Calculated properties

compound & symmetry & case & functional & remark & result & experiment \\
\hline
tetragonal SiTeZr & P4/nmm & - & rev-vdW-DF2 & - & net magnetization 0.00 μB per atom & - \\
tau-B6Ni21Zr2 & - & (111) surface plane, spin polarisation off & r2SCAN & - & surface energy σ 2.40 J m⁻² & - \\
MgHgTe2 & R3m & interstitial H & the study of a defect (r²SCAN+rVV10, against HSE06's band edges) & - & defect formation energy for a midgap Fermi level, minimized over the allowed atomic chemical potentials 1.47 eV & - \\
cubic GeIn4S4 & Pa-3 & Zn at the In position (ZnIn) & r²SCAN, against HSE06's band edges & - & acceptor transition level relative to the valence band maximum 0.61 eV; trap depth of the deepest defect level, relative to the nearest band edge 0.61 eV; defect PL peak position 0.74 eV; classical carrier capture barrier ΔEb 0.20 eV & - \\
higher manganese silicide Mn4Si7 & - & - & r2SCAN & - & density ρ 5.39 g/cm^3; E_hull (compound itself excluded from the hull) 18 meV per atom; cohesive energy 4.39 eV atom⁻¹ & density = 5.186 g/cm³ (tetragonal Mn4Si7 type) \\
tetragonal copper nickel palladium oxide (CuNiPdO4) & P4_122 & - & r2SCAN & 59% if the elements aren't told apart & percentage area of the main crystallographic form in the equilibrium habit 40 % & - \\
monoclinic iron germanide (Fe5Ge) & C2/m & (310) surface plane & r2SCAN & - & surface energy σ 2.11 J m⁻² & - \\
CaMn2F6 & P-31m & (11-20) surface & r2SCAN & - & surface energy σ 0.60 J m⁻² & - \\
Ti15WO32 & P-4m2 & - & r²SCANh & - & density ρ 4.30 g/cm^3; E_hull (compound itself excluded from the hull) 18 meV per atom & - \\
trigonal strontium zinc nitride (SrZn2N2) & P-3m1 & - & HSE06 & - & net magnetization 0.00 μB per atom & - \\
tetragonal intermetallic ZrNbGa & I4/mmm & - & r2SCAN & - & modulus of rigidity 49 GPa; Young's modulus 131 GPa & - \\
hexagonal AlC2Hf4N & P6_3mc & (10-10) surface plane & r2SCAN & - & surface energy σ 1.90 J m⁻² & - \\
1T-PtS2 & P-3m1 & - & rev-vdW-DF2 & - & formation enthalpy -0.41 eV atom⁻¹ & formation enthalpy = -26 kcal/mol (298 K) \\
SrZn7O8 & Cm & - & HSE06 & - & calculated band gap with SOC 2.68 eV; density ρ 5.44 g/cm^3; E_hull (compound itself excluded from the hull) 71 meV per atom & - \\
orthorhombic barium copper tin selenide (BaCu2SnSe4) & Ama2 & - & an optimally tuned hybrid with spin-orbit coupling & - & calculated Eg 1.85 eV & band gap = 1.72 eV (orthorhombic) \\
wolframite InO4Ta & - & - & r²SCAN+rVV10 & - & mean atomic volume 12.0 Å³/atom & volume = 11.98 Å³/atom (diffraction) \\
MgSO4·H2O & C2/c & - & HSE06 & - & calculated Eg 7.77 eV & - \\
monoclinic AgIrO8S2 & C2/m & - & HSE06 & - & mean atomic volume 13.1 Å³/atom & - \\
Y7Sn3C2 & I4/mmm & - & r2SCAN & - & formation enthalpy -0.82 eV atom⁻¹ & - \\
trirutile NiO6Ta2 & - & neutral Ni monovacancy (VNi) & r2SCAN & - & ΔM_tot per vacancy 2.36 μB & - \\
monoclinic copper aluminum sulfide (Cu2AlS3) & Cc & - & r²SCAN+rVV10 & - & B0 90 GPa & - \\
monoclinic intermetallic CrCu47Sn16 & Cm & - & r2SCAN & - & net magnetization 0.06 μB per atom & - \\
Sr2MgP2 & Cmc21 & - & r²SCAN+rVV10 & - & net magnetization 0.00 μB per atom & - \\
orthorhombic cadmium beryllium telluride (CdBeTe2) & Pna2_1 & As at the Te position (AsTe) & the study of a defect (r²SCAN+rVV10, against HSE06's band edges, with one trapped carrier's self-interaction removed) & - & defect formation energy for a midgap Fermi level, minimized over the allowed atomic chemical potentials -0.06 eV & - \\
trigonal O6SrTeTi & P312 & - & r2SCAN & - & formation enthalpy -2.46 eV atom⁻¹ & - \\
monoclinic scandium gallium nitride (ScGa7N8) & Cm & neutral N monovacancy (VN) & r2SCAN & - & ΔM_tot per vacancy 1 μB & - \\
monoclinic palladium tin selenide (PdSnSe2) & C2/m & - & r²SCAN+rVV10 & - & modulus of rigidity 17 GPa; Young's modulus 45 GPa & - \\
orthorhombic calcium thulium sulfide (CaTm2S4) & Pnma & - & r2SCAN & - & formation enthalpy -2.44 eV atom⁻¹ & - \\
orthorhombic intermetallic Y11Pd4Cd9 & Cmmm & (120) surface plane & r2SCAN & - & surface energy σ 1.15 J m⁻² & - \\
Ba8PtO2 & C2/m & - & r2SCAN & - & density ρ 4.73 g/cm^3; E_hull (compound itself excluded from the hull) 128 meV per atom; cohesive energy 3.61 eV atom⁻¹; electronic density of states at the Fermi level N(EF) 0.76 per eV per atom & - \\
inverse spinel In2MgO4 & Imma & - & HSE06 & - & calculated smallest direct gap 3.01 eV; calculated band gap with SOC 3.01 eV & - \\
orthorhombic AsIn3O7 & Cmcm & - & HSE06 & - & calculated smallest direct gap 2.83 eV; calculated band gap with SOC 2.57 eV & - \\